Computed values

When Al2GaP3 (space group P3m1) is calculated with SevenNet-l3i5 (machine-learned potential), the average volume per atom is 20.8 A^3/atom.
When PdNi (space group P-6m2) (-0.75% biaxial strain in the (10-10) plane) is calculated with SCAN, the D(E) averaged from about 0.2 eV below to about 0.2 eV above E_F is 1.101 states/eV per atom, the average band velocity magnitude at E_F is 2.823 10⁵ m/s, the DOS spin polarization near E_F is -76.12 % and the maximum spin magnetic moment on a single atom is 0.988 μB.
When SbAl5P3As3 (space group Cm) is calculated with r2SCAN meta-GGA, the calculated minimum direct band gap is 1.308 eV.
When CoRuAl2 (space group #123) (+1.5% uniaxial strain along [001]) is calculated with MACE-MPA-0 (machine-learned potential), the average volume per atom is 12.8 A^3/atom.
We ran DFT (PBEsol) on Y2Mn2O7 (space group #227) (-0.75% biaxial strain in the (001) plane) and found that its average volume per atom is 10.8 A^3/atom. In the lab, unstrained Y2Mn2O7 (Fd-3m) shows a volume of 11.03 Å³/atom (diffraction).
We ran PBEsol0 on TaTiV2O8 (space group Cm) (-2% biaxial strain in the (001) plane) and found that its maximum spin magnetic moment on a single atom is 1.366 μB.
When fluorite TiO2 (space group Fm-3m) is calculated with DFT (PBEsol), the effective mass of electrons is 0.68 m_e. In experiments on TiO2 (anatase, I41/amd), the electron mass is 1 m_e (approximate).
When In2TeS (space group P4/mmm) is calculated with DFT (PBEsol), the E_form is -0.30 eV atom⁻¹.
When NbPSe (space group Immm) (+3% uniaxial strain along [010]) is calculated with WC, the D(E) averaged from about 0.2 eV below to about 0.2 eV above E_F is 0.531 states/eV per atom.
When Na3As (space group Fm-3m) (-1.5% uniaxial strain along [110]) is calculated with r2SCAN meta-GGA, the strain energy E_s is 0.571 meV per atom and the uniaxial stress (+ tensile, − compressive) is -0.539 GPa.
When B2 WMo (+0.75% biaxial strain in the (001) plane) is calculated with r2SCAN meta-GGA, the average volume per atom is 15.9 A^3/atom.
We ran PET-MAD-S 1.6+D3(BJ) (machine-learned potential) on gamma-Ge3N4 and found that its Vickers hardness predicted by an empirical model is 26.18 GPa, its aggregate compressional wave velocity V_P is 8.430 km s⁻¹, its S-wave velocity of the polycrystalline material is 5.107 km s⁻¹ and its Debye temperature Θ_D from the average sound velocity is 785.9 K. Experimentally, it has a Vickers hardness of 28 GPa (load 1 N).